In the lab, PdLi (Pm-3m) shows a volume of 13.31 Å³/atom (diffraction). MS2 gives CsCl-type PdLi (Pm-3m) an average volume per atom of 12.6 Å^3/atom.